Computed values

We ran HSE06 on Ga4Sb2O9 (Pbam, orthorhombic) and found that its volume is 12.9 Å³ per atom.

We ran r2SCAN on GaSi2P3 (P4/m) and found that its volume is 20.9 Å³ per atom.

We ran r2SCAN on magnesium metagermanate ilmenite and found that its volume is 9.7 Å³ per atom. As measured, MgGeO3 (R-3) has a volume of 9.67 Å³/atom (diffraction).

When Ba2MnO3 (Pnma, orthorhombic) is calculated with r2SCAN+U, the volume is 17.7 Å³ per atom. Measurements on Ba2MnO3 (Cc) find a volume of 17.88 Å³/atom (diffraction).

When BiAsO4 (bismuth arsenate) (C2/c, monoclinic) is calculated with r2SCAN, the volume is 11.4 Å³ per atom. Measurements on BiAsO4 (P21/c) find a volume of 13.35 Å³/atom (diffraction).

When NbV3O10 (P-4m2, tetragonal) is calculated with r2SCAN+rVV10, the volume is 12.8 Å³ per atom.

We ran r2SCAN on LuY2AlO6 (P2_1/c, monoclinic) and found that its volume is 11.8 Å³ per atom.

When Rh3GaSb (P4/nmm, tetragonal) is calculated with r2SCAN, the volume is 16.3 Å³ per atom.

We ran r2SCAN+rVV10 on SnSb2Te (R3m, rhombohedral) and found that its volume is 31.7 Å³ per atom.

We ran r2SCAN on Mg7H12F2 (P2_1/c, monoclinic) and found that its volume is 10.2 Å³ per atom.

When RbNb2W13Bi2 (P4/nmm, tetragonal) is calculated with r2SCAN+rVV10, the volume is 20.7 Å³ per atom.

We ran r2SCAN+rVV10 on Sm3YPt4O14 (R-3m, rhombohedral) and found that its volume is 12.3 Å³ per atom.